At the DFT-HSE06 level, BePtS$_2$ (space group P4$_2$/mmc) shows a calculated bandgap energy of 1.85 eV.
According to DFT-HSE06, YGeSbTe$_4$ (space group Pnma) has a calculated bandgap energy of 0.70 eV.
At the DFT-HSE06 level, KTlIn$_2$TeSe$_3$ (space group P4/mbm) shows a calculated bandgap energy of 1.62 eV.
According to DFT-HSE06, Ag$_2$GaBO$_4$ (space group I-4) has a calculated bandgap energy of 2.07 eV.
At the PBE0 level, SrAl$_4$SnTe$_8$ (space group C2) shows a calculated bandgap energy of 2.76 eV.
At the r2SCAN+U level, α-FeF$_3$ shows a calculated bandgap energy of 4.15 eV.
According to r2SCAN+rVV10, Zn$_2$InPS$_2$ (space group P3m1) has a calculated bandgap energy of 1.22 eV.
At the DFT-HSE06 level, moganite (SiO$_2$) shows a calculated bandgap energy of 7.77 eV. Measurements on SiO2 (amorphous, fused silica) find a band gap of 8.9 eV.
According to DFT-HSE06, G-Nd$_2$Si$_2$O$_7$ (remark: 4f levels left out) has a calculated bandgap energy of 6.92 eV.
At the DFT-r2SCAN level, LaNbO$_4$ (space group P2$_1$) shows a calculated bandgap energy of 3.47 eV. When LaNbO4 (monoclinic fergusonite, C2/c) is measured, the band gap is 4.35 eV (powder, UV-vis diffuse reflectance).
At the DFT-HSE06 level, K2BeGeS4 (space group C2) shows a calculated bandgap energy of 3.85 eV.
At the DD-RSH-CAM with spin-orbit coupling level, GaAl3N4 (space group P3m1) shows a calculated bandgap energy of 5.50 eV. In the lab, Al0.75Ga0.25N (alloy, wurtzite, P63mc) shows a band gap of 5.25 eV (film, 300 K, deep-UV photoluminescence).
According to DFT-HSE06, Hf$_3$(BO$_3$)$_4$ (space group I-43d) has a calculated bandgap energy of 6.65 eV.
According to DFT-r2SCAN, Na$_2$NiBeGa$_4$As$_3$ (space group R3m) has a calculated bandgap energy of 0.00 eV.
According to DFT-r2SCAN, CdZn2(CN2)3 (space group F222) has a calculated bandgap energy of 2.76 eV.
According to DFT-HSE06, Sr$_2$EuMgSi$_2$O$_8$ (space group P2$_1$/c) has a calculated bandgap energy of 3.06 eV.